DFT results

| Crystal | Symmetry | Case | experiment | Method | Remark | Result |
|---|---|---|---|---|---|---|
| Y2Pt4Al3Ge | P-4m2 | neutral Al vacancy (V_{Al}) (4-fold site), 30 atoms per supercell, pure elements as reference | - | PET-MAD-S 1.6 (machine-learned potential) | - | formation energy E_f 1.78 eV |
| potassium tantalum oxide | C2/c | - | KTaO3 (Pm-3m): volume = 12.69 Å³/atom (298 K, diffraction) | HSE06 | - | cell volume per atom 16.3 Å^3/atom |
| Hf2Fe2Cu | C2/c | - | - | r²SCAN | - | mean Hf–neighbor distance (15 nearest neighbors) 2.951 Å |
| Sr2NiCuP2 | P-6m2 | - | - | PET-OMat-S (machine-learned potential) | - | ΔHf -0.84 eV atom⁻¹ |
| InGaAl4Sb6 | P1 | neutral Al vacancy (V_{Al}) (site 4 of 4), 24 atoms per supercell, pure elements as reference | - | LDA | doubtful: it includes the strain energy of another functional's geometry | formation energy E_f 2.62 eV |
| AuAg2Sn | P4/mmm | neutral Ag antisite on the Au site (Ag_{Au}), 32 atoms per supercell, pure elements as reference | - | AM05 | doubtful: it includes the strain energy of another functional's geometry | formation energy E_f 0.16 eV |
| Sc3Cu4Ge4 | Immm | - | - | PBEsol | - | electronic DOS in a window of about ±0.4 eV centered on the Fermi energy 0.264 states/eV per atom |
| IrFe4Ru4 | I4/mmm | - | - | PBEsol | - | cell volume per atom 12.2 Å^3/atom |
| AgVF6 | R-3 | neutral F vacancy (Vac_{F}), supercell of 32 atoms | - | RS-DDH | - | calculated E_LUMO − E_HOMO 2.084 eV; net μ_spin per cell 1 Bohr magnetons; maximum site-projected spin moment 0.805 Bohr magnetons |
| Li2UBr6 | P-31c | sheet, 1 layer | - | HISS | not the ground state | net magnetic moment μ 0.22 μB/atom |
| G-phase MnAl12 | - | - | a = 7.5 Å (1/0 cubic approximant) | r²SCAN | - | a-axis length 7.415 Å |
| TaRuFeAl(110) | F-43m | 12.7 Å thick layer | - | r²SCAN | doubtful: the cells may be in different spin or electronic states, so their differences needn't come from the stated change | surface energy σ 3.04 J m-2 |
| SrCa2Ag9 | C2/m | neutral Ca self-interstitial (Ca_{i}), supercell of 36 atoms | - | PBEsol | - | electronic DOS in a window of about ±0.4 eV centered on the Fermi energy 0.459 states/eV per atom |
| La2PbGe2 | P4/mbm | - | - | MS-PBEl | - | ΔHf -0.82 eV atom⁻¹ |
| RbKTeBr4I2 | Cm | - | - | PBEsol | - | cell volume per atom 36.8 Å^3/atom |
| ScRhAu2(100) | I4/mmm | 5.8 Å thick layer | - | r²SCAN | - | workfunction 4.52 eV |
| wolframite-type nickel molybdate | - | Cu atom occupying a Ni lattice site (Cu_{Ni}), 1-in-4 replacement | - | PBEsol+SOC | not the ground state; doubtful: the moment doesn't fit the electron count, so bands are partly filled on this k-mesh | net μ_spin per cell 5.798 Bohr magnetons; maximum site-projected spin moment 1.435 Bohr magnetons; maximum on-site orbital magnetic moment (absolute value) 0.142 Bohr magnetons |
| Mg6AuGa | - | thin film exposing the (100) face, approximately 7 Å in thickness, {110}-oriented in the parent tetragonal frame, cadmium in place of the outermost magnesium | - | r²SCAN | - | workfunction 4.17 eV |
| Ca2RhPdSn4 | Amm2 | neutral Sn-on-Pd antisite, 32-atom cell | - | HSE06 | - | electronic DOS in a window of about ±0.4 eV centered on the Fermi energy 0.314 states/eV per atom |
| Pt4CuGa | C2/m | (100) surface, 11.0 Å film | - | HISS | - | electronic DOS in a window of about ±0.2 eV centered on the Fermi energy 0.366 states/eV per atom |
| TaNb2MoS8 | P-6m2 | Sc atom occupying a Ta lattice site (Sc_{Ta}), 1-in-4 replacement | - | MS-PBEl | - | electronic DOS in a window of about ±0.4 eV centered on the Fermi energy 0.305 states/eV per atom; spin polarization P close to the Fermi level -31.26 %; maximum site-projected spin moment 0.575 Bohr magnetons |
| TaNb2Mo3 | Pmma | - | - | PBEsol | without LO-TO splitting | top zone-centre optical mode 269 cm⁻¹ |
| ScIrBi(110) | F-43m | 4.5 Å thick layer | - | r²SCAN | - | workfunction 3.92 eV |
| MAX-phase Zr2InN | - | P atom occupying a N lattice site (P_{N}), 1-in-8 replacement | - | LDA | doubtful: it includes the strain energy of another functional's geometry | substitution energy E_sub 2.54 eV |